* Ga2AlN3 (P3m1), P3m1 atomic arrangement with 17% mixed pairs: DFT-LDA (remark: doubtful: it includes the strain energy of another functional's geometry) formation energy -1.26 eV per atom
* YSc2In3N6 (P3m1): PET-MAD-S 1.6 (machine-learned potential) formation energy -1.04 eV per atom
* Co4PtSi10 (C2/m): DFT-LDA (remark: doubtful: it includes the strain energy of another functional's geometry) formation energy -0.57 eV per atom
* YGa3Te4 (I422): SevenNet-0 (machine-learned potential) formation energy -0.52 eV per atom
* Li2AgSn (F-43m): r²SCAN formation energy -0.38 eV per atom
* PbWO4 (I4_1/amd): GGA-PBE formation energy -1.92 eV per atom [expt.: PbWO4 (I41/a): formation enthalpy = -1.937 eV/atom (298 K, Kubaschewski's thermochemical tables)]
* HfSiC2 (R3m): GGA-PBEsol (remark: doubtful: it includes the strain energy of another functional's geometry) formation energy 0.01 eV per atom
* ordered Mg0.5Zn0.5 (Pm-3m): GGA-PBEsol (remark: doubtful: it includes the strain energy of another functional's geometry) formation energy -0.05 eV per atom [expt.: MgZn (phase not stated): formation enthalpy = -17.6 kJ/mol]
* HfGeN2 (P4/nmm): GGA-PBE formation energy -0.64 eV per atom
* ordered Sn0.1Si0.4Ge0.5 (I-4): AM05+SOC (remark: doubtful: it includes the strain energy of another functional's geometry) formation energy 0.04 eV per atom
* Ge2PbSiN4 (I-4): PET-OMAD-S (machine-learned potential) formation energy -0.05 eV per atom
* In2SbAs (Cm), Cm order: GGA-PBEsol formation energy -0.12 eV per atom
* Be15Gd6Pd8 (Fm-3m): PBE+U formation energy -0.33 eV per atom
* ordered Hf0.25Zr0.75O2 (Amm2): r²SCAN formation energy -3.80 eV per atom
* ordered Hf0.25Zr0.75N (P-6m2): r²SCAN formation energy -1.95 eV per atom
* ordered Si0.5Ge0.5 (P6_3/mmc): AM05 formation energy 0.27 eV per atom